{"compound": "HFeO2", "space_group": "P1, no. 1", "method": "HSE06", "largest spin moment on one atom [μB]": 4.120, "experiment": "HFeO2 (Pnma): ordered moment 3.64 μB (for Fe, at 65 K, by neutron diffraction, on a powder)"}
{"compound": "Bi2O2Se", "space_group": "I4/mmm", "system": "+4.5% shear strain between [001] and [110]", "method": "PBE0", "remark": "without LO-TO splitting", "highest zone-center phonon frequency [cm⁻¹]": 442}
{"compound": "CaCu2GeSi", "space_group": "I4mm", "method": "r²SCAN", "volume [Å³ per atom]": 17}
{"compound": "Zr2Fe2Al", "space_group": "Immm, no. 71", "system": "+3% strain along the [100] axis, no transverse cell relaxation", "method": "EAM (force field)", "remark": "without LO-TO splitting", "highest zone-center phonon frequency [cm⁻¹]": 328}
{"compound": "HfSSe", "space_group": "P3m1, no. 156", "method": "rVV10", "volume [Å³ per atom]": 24}
{"compound": "cubic BaMoO3", "system": "uniaxially strained by -1% along [001]", "method": "HSE06", "density of states within about 0.2 eV of the Fermi level [states/eV per atom]": 0.319, "energy relative to the unstrained cell [meV/atom]": 0.433, "uniaxial stress, positive in tension [GPa]": -1.267}
{"compound": "HfTeCl2", "space_group": "R3m, no. 160", "method": "r²SCAN", "remark": "without LO-TO splitting", "highest zone-center phonon frequency [cm⁻¹]": 335}
{"compound": "Al3P2Sb", "space_group": "I-4m2, no. 119", "method": "HSE06", "calculated band gap [eV]": 1.6}
{"compound": "WVGe", "space_group": "P4/nmm, no. 129", "method": "optB88-vdW", "volume [Å³ per atom]": 15}
{"compound": "NaAlH4", "space_group": "Cmcm, no. 63", "method": "LDA", "formation energy [eV per atom]": -0.2, "experiment": "NaAlH4 (I41/a): formation enthalpy -115.5 kJ/mol (298 K)"}
{"compound": "InAlSn2", "space_group": "P4/mmm", "method": "PET-MAD-S 1.6 (machine-learned potential)", "remark": "without LO-TO splitting", "highest zone-center phonon frequency [cm⁻¹]": 198}
{"compound": "Sn2Si3Ge3", "space_group": "Pm, no. 6", "method": "PET-OMAD-S (machine-learned potential)", "formation energy [eV per atom]": 0.1}
{"compound": "Ga3AlN4", "space_group": "Amm2", "system": "-1.5% uniaxial strain along [001]", "method": "PBEsol", "calculated band gap [eV]": 2.2, "experiment": "Al0.25Ga0.75N (alloy): optical gap 4.2 eV (film, nanostructure, 10 K, approximate absorption edge, waveguide layer in GaN quantum dot heterostructure, photoluminescence excitation)"}
{"compound": "CdZn2STe2", "space_group": "I-4m2, no. 119", "system": "uniaxially strained by +3% along [001]", "method": "HSE06", "mean transverse strain [%]": -1.084}
{"compound": "Pb2SnCdSe4", "space_group": "Pm, no. 6", "method": "WC", "hole mass (harmonic mean over directions) [m_e]": 0.435}
{"compound": "hcp Cd", "space_group": "P63/mmc", "method": "optPBE-vdW", "volume [Å³ per atom]": 23, "experiment": "volume 21.59 Å³/atom (diffraction)"}
{"compound": "Y5AlN6", "space_group": "Cmmm, no. 65", "method": "HSE06", "formation energy [eV per atom]": -1.6}
{"compound": "SnGe2SiS8", "space_group": "P-4", "system": "on the lattice of SnGe2SiSe8", "method": "HSE06", "calculated band gap [eV]": 3.4}
{"compound": "InAl7N5AsP2", "space_group": "Pm", "method": "AM05", "volume [Å³ per atom]": 14}
{"compound": "Ba2LuAsO6", "space_group": "Fm-3m, no. 225", "method": "r²SCAN", "remark": "without LO-TO splitting", "highest zone-center phonon frequency [cm⁻¹]": 733}
{"compound": "GeTe2", "space_group": "P21/c, no. 14", "system": "pressurized to 6 GPa", "method": "r2SCAN+D3(BJ)", "density of states within about 0.4 eV of the Fermi level [states/eV per atom]": 0.234}
{"compound": "ZrIrAl", "space_group": "P63/mmc, no. 194", "method": "rev-vdW-DF2", "formation energy [eV per atom]": -0.7}
{"compound": "Cd2HgTe3", "space_group": "Cmc21, no. 36", "method": "r²SCAN", "lowest optical phonon at the zone centre (negative if imaginary) [cm⁻¹]": 21.80, "mean lattice thermal conductivity at 300 K [W/(m K)]": 1.250, "mean lattice thermal conductivity at 300 K with a single isotope of each element [W/(m K)]": 1.253}
{"compound": "AgAuGe2Se2S4", "space_group": "Cm", "method": "r2SCAN+D3(BJ)", "bulk modulus [GPa]": 24}